First-principles data

When Ag4 Cs1 K1 Rb2 S4 in C2/m, No. 12 (+2% biaxial strain in the (100) plane) is calculated with HISS, the computed smallest direct gap is 1.840 eV, the energy relative to the unstrained cell is 6.911 meV/atom and the mean in-plane stress, positive in tension is 1.939 GPa.

When thortveitite-type lutetium disilicate is calculated with HSE06, the computed smallest direct gap is 6.536 eV. When it is measured, the optical gap is 7.15 eV (10 K, exciton peak in synchrotron VUV luminescence excitation).

We ran HSE06@PBE on InAlN₂ (indium aluminum nitride) in P3m1, No. 156 (+1% uniaxial strain along [0001]) and found that its computed smallest direct gap is 1.962 eV. Experiment gives Al0.5In0.5N (alloy, wurtzite, P63mc) an optical gap of 2.56 eV (film, sputtered on sapphire, degenerate n-type 10^20-10^21 cm-3, Burstein-Moss shifted).

When Ga₅Al₃N₈ (gallium aluminum nitride) in P3m1, No. 156 is calculated with r²SCAN, the computed smallest direct gap is 2.937 eV.

We ran HSE06 on CaSr₃S₄ (calcium strontium sulfide) in P4/mmm, No. 123 (+1.5% biaxial strain in the (100) plane) and found that its computed smallest direct gap is 3.426 eV.

We ran sX-LDA on magnesium selenate in Cmcm, No. 63 (on the lattice of MgMoO4) and found that its computed smallest direct gap is 4.973 eV.

When Rb₂PbCd₂S₄ (rubidium lead cadmium sulfide) in C2/m, No. 12 is calculated with HISS, the computed smallest direct gap is 3.067 eV and the hole mass (harmonic mean over directions) is 1.078 m_e.

We ran evGW0@r2SCAN on B2Cl3I3 in Pm (at 1.5 GPa) and found that its computed smallest direct gap is 5.535 eV.